## PbZnSe<sub>2</sub> (space group R-3m, No. 166), at 1.5 GPa
r²SCAN results
lattice constant a: 3.993 Å
lattice constant c: 20.16 Å
density: 7.705 g/cm³
mean distance to the nearest neighbour: 2.778 Å
mean distance from the Se site to its 6 nearest neighbours: 2.862 Å

## CsGaTe<sub>2</sub> (space group Ama2, No. 40)
r²SCAN results
mean electron effective mass: 0.76 electron masses

## InAl<sub>2</sub>PSb<sub>2</sub> (space group Cm, No. 8)
PET-OMat-S (machine-learned potential) results
formation energy: -0.22 eV per atom

## Al<sub>4</sub>BP<sub>5</sub> (space group I-4m2, No. 119), constrained to the Ga<sub>4</sub>BP<sub>5</sub> lattice
HSE06 results
computed smallest direct gap: 1.772 eV

## In<sub>3</sub>Al<sub>2</sub>Sb<sub>2</sub>As<sub>3</sub> (space group Imm2, No. 44), under biaxial strain of +3% in the (010) plane
PBEsol results
energy relative to the unstrained cell: 16.16 meV/atom
mean in-plane stress, positive in tension: 2.983 GPa

## RuCo<sub>4</sub>Al<sub>5</sub> (space group Cmmm, No. 65), ε<sub>biax</sub> = -2.4% in the (001) plane, all other strains zero
LDA results
density of states within about 0.2 eV of the Fermi level: 0.313 states/eV per atom

## YCoGa<sub>5</sub> (space group P4/mmm, No. 123), under biaxial strain of +0.75% in the (001) plane
PBEsol results
volume: 16.8 Å³ per atom

## Ba5BiPO2 (space group Cm)
HSE06 results
mean electron effective mass: 0.78 electron masses

## ordered Sn<sub>0.25</sub>Si<sub>0.75</sub>O<sub>2</sub> (space group Immm, No. 71), -0.75% [100] uniaxial strain
MACE-MPA-0 (machine-learned potential) results
energy relative to the unstrained cell: 0.765 meV/atom
uniaxial stress, positive in tension: -3.575 GPa

## BaCoF<sub>6</sub> (space group R-3m, No. 166)
PBEsol+SOC results
net magnetic moment: 0.12 μB per atom

## TiGeO<sub>4</sub> (space group Cm, No. 8)
PBEsol+U results
volume: 11.7 Å³ per atom

## Ca2CoZnO2S2 (space group P3m1)
PBEsol+SOC results
net magnetic moment: 0.37 μB per atom

## Ta8Nb2Ni (space group C2/m)
r²SCAN results
density: 14.69 g/cm³
mean distance to the nearest neighbour: 2.794 Å
lattice constant a: 16.50 Å
lattice constant b: 3.304 Å
lattice constant c: 7.259 Å
β of the conventional cell: 104.9 °

## Hf<sub>3</sub>Pd<sub>4</sub>Si<sub>4</sub> (space group Immm, No. 71)
PBEsol results
volume: 15.6 Å³ per atom

## Fe2Mo (space group P63/mmc)
MACE-MPA-0 (machine-learned potential) results
volume: 12.2 Å³ per atom

## Ba<sub>2</sub>ZrHfO<sub>6</sub> (space group P4/mmm, No. 123)
HSE06 results
computed smallest direct gap: 5.110 eV

## In3Al5PAs7 (space group Pm)
SCAN+rVV10 results
onset of strong absorption (10 per μm): 2.499 eV
reflectance at 589 nm: 32.39 %
refractive index at 589 nm: 3.630
extinction coefficient at 589 nm: 0.197
refractive index at 193 nm: 1.349
extinction coefficient at 193 nm: 2.585

## rock-salt HgO (space group Fm-3m), at 4 GPa
HSE12s results
density of states within about 0.2 eV of the Fermi level: 0.211 states/eV per atom
mean Fermi velocity: 3.554 10⁵ m/s

## ordered W<sub>0.5</sub>Mo<sub>0.5</sub> (space group Cmm2, No. 35), under biaxial strain of +1% in the (001) plane
PBEsol results
density of states within about 0.2 eV of the Fermi level: 0.568 states/eV per atom
energy relative to the unstrained cell: 4.391 meV/atom
mean in-plane stress, positive in tension: 4.663 GPa

## CsMnC<sub>3</sub>N<sub>3</sub> (space group Fm-3m, No. 225), -2.25% [111] uniaxial strain, lateral dimensions fixed
HSE06 results
largest spin moment on one atom: 1.791 μB

## Fe2Pd3Ni3 (space group Pmmm), -3% biaxial strain in the (001) plane, other dimensions held
LDA results
density of states within about 0.2 eV of the Fermi level: 0.879 states/eV per atom
spin polarisation near the Fermi level: -62.62 %
largest spin moment on one atom: 2.914 μB
magnetocrystalline anisotropy (positive for an easy axis): 0.046 meV/atom
magnetocrystalline anisotropy per volume (positive for an easy axis): 0.656 MJ/m³
orbital moment of the most magnetic element: 0.061 μB

## Rh<sub>2</sub>Cu<sub>3</sub> (space group R-3m, No. 166)
PET-OMat-S (machine-learned potential) results
remark: without LO-TO splitting
highest zone-center phonon frequency: 242 cm⁻¹

## Ca2Ni3As (space group R-3m), +1.2% shear strain between [0001] and [11-20]
r²SCAN results
computed band gap: 0.00 eV

## CoNi2Si3 (space group P4/mmm)
PBEsol results
volume: 10.8 Å³ per atom

## Ag<sub>2</sub>CdGeSe<sub>3</sub>Te (space group Cm, No. 8)
MACE-MPA-0+D3(BJ) (machine-learned potential) results
bulk modulus: 42 GPa

## LaAlH<sub>6</sub> (space group R-3m, No. 166)
r2SCANh results
remark: doubtful
computed band gap: 1.36 eV

## BeCdHgTe<sub>3</sub> (space group Cm, No. 8)
PBEsol results
lowest optical phonon at the zone centre (negative if imaginary): 29.67 cm⁻¹

## Rb<sub>2</sub>SnH<sub>5</sub>F (space group I4mm, No. 107)
r²SCAN results
lattice constant a: 5.886 Å
lattice constant c: 9.093 Å
density: 3.307 g/cm³
mean distance to the nearest neighbour: 2.121 Å

## Ge3SiC (space group Ima2)
PBEsol results
volume: 17.6 Å³ per atom

## rock-salt LaN (space group Fm-3m), at 3 GPa
revPBE0 results
volume: 18.2 Å³ per atom
experiment: LaN (Fm-3m) at ambient pressure: volume = 18.30 Å³/atom (diffraction)

## scheelite-type KTcO<sub>4</sub> (space group I4<sub>1</sub>/a, No. 88)
PBEsol results
lowest optical phonon at the zone centre (negative if imaginary): 63.13 cm⁻¹
mean electronic relative permittivity: 2.820
long-wavelength refractive index (mean over directions): 1.679
birefringence (extraordinary less ordinary index): 0.047

## SrBi<sub>2</sub>SnO<sub>6</sub> (space group R3, No. 146)
HSE06 results
volume: 15.8 Å³ per atom